First-principles data

Measurements on unstrained Na2O (Fm-3m) find a volume of 14.25 Å³/atom (diffraction). At the r2SCAN+D3(BJ)-ATM level, Na2O (Fd-3m, #227) ((111) in-plane biaxial strain of +2%) shows a mean atomic volume of 41.1 Å3/atom. According to DFT-r2SCAN, ordered Hg0.75Zn0.25Se (Amm2, #38) ((100) in-plane biaxial strain of +1%) has a strain energy Es of 1.359 meV/atom and a direction-averaged in-plane stress σip (positive for tension) of 0.816 GPa. According to SevenNet-0 (machine-learned potential), BaMnO2 (P3121, #152) has an elastic tensor component C44 of 24.17 GPa, an isotropic Poisson ratio (VRH) of 0.344, an isotropic aggregate VP of 4.389 km s⁻¹, a S-wave velocity of the polycrystalline material of 2.143 km s⁻¹ and a Debye temperature from elastic constants of 270.5 K. According to DFT-PBEsol, RaCrS2 (P4/nmm, #129) ((001) in-plane biaxial strain of +4.5%) has a magnetic moment per atom of 1.00 μ_B/atom. At the DFT-HSE06 level, MgAl2Se2S2 (P-4) shows a mean atomic volume of 23.8 Å3/atom. At the DFT-PBEsol level, La2YIn3S6 (C2/m, #12) shows a CBM effective mass of 0.74 m0. According to HLE16, C16H11N3 (P-1, #2) (at 2 GPa) has a calculated band gap Eg of 1.90 eV. At the DFT-r2SCAN level, Ba5SnS6 (C2/m, #12) ((100) in-plane biaxial strain of -3%) (remark: doubtful: two programs disagree under PBEsol) shows a strain energy Es of 13.49 meV/atom.